Simulation summary

## O$_2$Th (space group No. 225)
r²SCAN, at 300 K with vibrations results
V/N: 14.8 Å^3/atom
observed: volume 14.63 Å³/atom (diffraction)

## marcasite CrSb$_2$
vdW-DF2 results
V/N: 26.1 Å^3/atom
observed: volume 22.59 Å³/atom (diffraction)

## Cr$_5$Ge$_3$ (space group No. 140)
r²SCAN+D4 results
formation energy from the elements: -0.06 eV/atom

## GdCd4O(BO3)3 (space group Cm)
HSEsol results
formation energy from the elements: -2.14 eV/atom